{"compound": "intermetallic InBi", "space_group": "P4/nmm", "system": "+1% biaxial strain parallel to (001)", "method": "PBE", "atomic volume [Å³/atom]": 31.2, "expt.": "unstrained InBi (P4/nmm): volume 29.88 Å³/atom (diffraction)"}
{"compound": "vanadium tantalum niobium carbide VTa₂NbC₄", "space_group": "Pmm2", "method": "LDA", "atomic volume [Å³/atom]": 10.3}
{"compound": "tungsten titanium silicide WTi₃Si₄", "space_group": "Pmm2", "system": "-1.5% [001] uniaxial strain", "method": "PBEsol", "atomic volume [Å³/atom]": 14.4}
{"compound": "Hf₄CN", "space_group": "I4̄m2", "system": "-0.75% biaxial strain parallel to (001)", "method": "PET-OMat-S (machine-learned potential)", "atomic volume [Å³/atom]": 16.1}
{"compound": "Al₂PAs", "space_group": "P3m1", "method": "PET-OMAD-S (machine-learned potential)", "atomic volume [Å³/atom]": 21.6}
{"compound": "intermetallic AgCu₂Au", "space_group": "P3m1", "system": "-1.2% biaxial strain parallel to (101̄0)", "method": "PET-MAD-S 1.6 (machine-learned potential)", "atomic volume [Å³/atom]": 14.6}
{"compound": "barium hafnium zirconium oxide Ba₃HfZr₂O₉", "space_group": "Cmmm", "method": "SevenNet-l3i5 (machine-learned potential)", "atomic volume [Å³/atom]": 15.2}
{"compound": "zirconium platinum silicide ZrPt₆Si₆", "space_group": "P6/mmm", "method": "BLYP", "atomic volume [Å³/atom]": 17.0}
{"compound": "Sn3SSe5", "space_group": "R3", "system": "-0.75% biaxial strain in the (0001) plane", "method": "PBE+D3(BJ)", "atomic volume [Å³/atom]": 24.9}
{"compound": "orthorhombic NiSi", "space_group": "Pnma", "system": "-0.8% biaxial strain parallel to (001)", "method": "PBEsol", "atomic volume [Å³/atom]": 11.7, "expt.": "unstrained NiSi (Pnma): volume 12.15 Å³/atom (diffraction)"}
{"compound": "MgZnSnGeO6", "space_group": "R3", "system": "at 4 GPa", "method": "rigid-ion Morse (force field)", "atomic volume [Å³/atom]": 10.3}
{"compound": "rock-salt BaSe", "space_group": "Fm-3m", "method": "PET-MAD-S 1.6 (machine-learned potential)", "atomic volume [Å³/atom]": 36.5, "expt.": "volume 35.94 Å³/atom (diffraction)"}
{"compound": "intermetallic MoAg", "space_group": "Cmmm", "method": "PBEsol", "atomic volume [Å³/atom]": 15.7}
{"compound": "Al₂AsSb", "space_group": "R3m", "system": "+2% biaxial strain parallel to (112̄0)", "method": "PBEsol+D3(BJ)", "atomic volume [Å³/atom]": 26.3}
{"compound": "GeSi₂C₂Sn", "space_group": "Imm2", "system": "at a pressure of 3 GPa", "method": "LAK", "atomic volume [Å³/atom]": 15.1}
{"compound": "D024 HfPd3", "space_group": "P63/mmc", "method": "PET-OMat-S (machine-learned potential)", "atomic volume [Å³/atom]": 16.1, "expt.": "volume 15.57 Å³/atom (diffraction)"}